Task: estimate the r2SCAN result for rhombohedral Sr₂Hg₄TlIn (R-3m) (-3.6% uniaxial strain along [0001]).
Answer: density of states within about 0.2 eV of the Fermi level 0.429 states/eV per atom

Q: What does PBEsol give for orthorhombic AuAl (Cmmm)?
A: The density of states within about 0.2 eV of the Fermi level is 0.211 states/eV per atom and the mean Fermi velocity is 12.82 10⁵ m/s.

Q: What does r2SCAN give for hexagonal Th₂PdAu₃ (P-6m2)?
A: The density is 14.32 g/cm³, the mean distance to the nearest neighbour is 2.892 Å, the lattice constant a is 4.722 Å, the lattice constant c is 6.976 Å and the mean distance from the Pd site to its 3 nearest neighbours is 2.726 Å.

Q: What does PBE give for trigonal Rb₂PtF₆ (P-3m1) (on the lattice of K2PtF6) (remark: without LO-TO splitting)?
A: The highest zone-center phonon is 567 cm⁻¹.

Q: What does PET-OMat-S (machine-learned potential) give for CaCo2As2 (I4/mmm)?
A: The formation energy is -0.60 eV per atom.

Task: estimate the r2SCAN+rVV10 result for rhombohedral ordered CdSe₀.₅Te₀.₅ (R3m) (+2% biaxial strain in the (0001) plane).
Answer: energy relative to the unstrained cell 5.943 meV/atom and mean in-plane stress, positive in tension 1.496 GPa

Task: estimate the PBEsol result for wurtzite ZnS (+0.75% biaxial strain in the (10-10) plane).
Answer: volume 19.4 Å³ per atom
As measured, unstrained ZnS (P63mc) has a volume of 19.81 Å³/atom (diffraction).

Q: What does PBEsol give for tetragonal MgCr₂O₄ (I4₁/amd) (+1% biaxial strain in the (001) plane)?
A: The electron effective mass is 0.92 electron masses.

Q: What does LDA give for SbI3 (P-31m)?
A: The elastic constant C33 is 19.78 GPa, the elastic constant C44 is 4.39 GPa and the Poisson's ratio (Hill average) is 0.280.

Q: What does PBEsol give for ZrNbN2 (P-3m1) (remark: doubtful)?
A: The energy relative to the P3m1 order is 8.476 meV/atom.

Q: What does PBE+D3(BJ) give for trigonal ordered SnS₀.₅Se₁.₅ (P-3m1) (+1.5% biaxial strain in the (0001) plane)?
A: The energy relative to the unstrained cell is 3.930 meV/atom and the mean in-plane stress, positive in tension is 1.666 GPa.

Q: What does PBE give for monoclinic Pb₆SeS₅ (C2/m) (-0.75% biaxial strain in the (010) plane)?
A: The calculated band gap is 0.40 eV.

Task: estimate the PET-OMat-S (machine-learned potential) result for cubic Ru₃Ge (Pm-3m).
Answer: lowest optical phonon at the zone centre (negative if imaginary) -87.44 cm⁻¹

Q: What does r2SCAN give for rhombohedral PbHgSeTe (R3m) (at 1 GPa)?
A: The change in volume is -5.349 %.

Task: estimate the r2SCAN result for TiTaSiGe (Pmm2).
Answer: calculated band gap 0.00 eV

Q: What does PBEsol give for orthorhombic NaOH (Pbcm) (+1.5% biaxial strain in the (010) plane)?
A: The longest distance from H to its first shell of neighbours is 0.989 Å.

Task: estimate the LDA result for A15 Zr₃Au (Pm-3n).
Answer: volume 19.8 Å³ per atom
When Zr3Au (Pm-3n) is measured, the volume is 20.64 Å³/atom (diffraction).

Q: What does revPBE give for rhombohedral Zr₂Nb₃N₅ (R-3m) (at 4.5 GPa)?
A: The calculated band gap is 0.00 eV.

Q: What does WC give for rhombohedral PbSnSeTe (R3m)?
A: The volume is 30.4 Å³ per atom.

Q: What does PBE give for monoclinic Y₄AsO₄Cl (P2/m) (+0.5% uniaxial strain along [010])?
A: The calculated smallest direct gap is 1.281 eV.

Q: What does PBE give for Cu2MgSnS4 (I-4)?
A: The lattice constant a is 5.509 Å, the lattice constant c is 11.15 Å, the density is 3.909 g/cm³, the mean distance to the nearest neighbour is 2.361 Å, the shortest distance from Mg to its first shell of neighbours is 2.462 Å and the longest distance from Mg to its first shell of neighbours is 2.462 Å.

Q: What does PBE give for tetragonal ordered Sn₀.₅Si₀.₅O₂ (I4₁md) (-0.5% uniaxial strain along [001])?
A: The hole mass (harmonic mean over directions) is 1.473 m_e, the energy relative to the unstrained cell is 0.368 meV/atom and the uniaxial stress, positive in tension is -2.211 GPa.

Q: What does PBEsol give for PtMn2 (Immm) (on the lattice of PtNi2)?
A: The density of states within about 0.2 eV of the Fermi level is 1.414 states/eV per atom, the mean Fermi velocity is 2.751 10⁵ m/s, the spin polarisation near the Fermi level is -3.90 % and the largest spin moment on one atom is 0.760 μB.

Q: What does BKS (force field) give for SiO2 (Fddd)?
A: The volume is 13.8 Å³ per atom.
In experiments on SiO2 (P3121), the volume is 12.62 Å³/atom (diffraction).